| Crystal | Space group | Case | Functional | Calculated band gap E_g [eV] | expt. |
|---|---|---|---|---|---|
| LiVO₃ (lithium metavanadate) | Cm, No. 8 | - | B3PW91 | 4.5 | LiVO3 (C2/c): band gap = 3.1 eV (powder, 295 K, diffuse reflectance) |
| AlB₂N₃ | P3m1, No. 156 | under 10 GPa pressure | HSE06 | 4.4 | - |
| Ga₂Al₂N₃P | P3m1, No. 156 | under uniaxial strain of +1.6% in the [11̄00] direction | MGGAC | 0.0 | - |
| CoPSe (cobalt phosphoselenide) | Pmn2₁, No. 31 | - | LDA | 0.0 | - |
| NbTi3CN3 | P3m1 | - | r²SCAN+D3(BJ)-ATM | 0.0 | - |
| H₈N₂IBr | P4mm, No. 99 | - | HSE06+D3 | 4.9 | - |
| MgGa₂Se₄ (magnesium gallium selenide) | I4̄2m, No. 121 | - | LC-ωPBE | 6.8 | MgGa2Se4 (defect chalcopyrite-like, tetragonal, I-4): band gap = 2.96 eV (powder, 300 K, UV-Vis-NIR diffuse reflectance) |
| ordered In₀.₅Al₀.₅P₀.₅Sb₀.₅ | P222₁, No. 17 | - | DD-r²SCANH | 1.1 | - |
| MgZnTe2 | P-4m2 | - | HISS | 3.0 | - |
| AgCuAl2Se4 | I-42m | - | HISS | 2.3 | - |
| Sn3Pb3Si2 | P3m1 | - | optB88-vdW | 0.0 | - |
| La₂AsS | P4/mmm, No. 123 | - | HSE06 | 0.0 | - |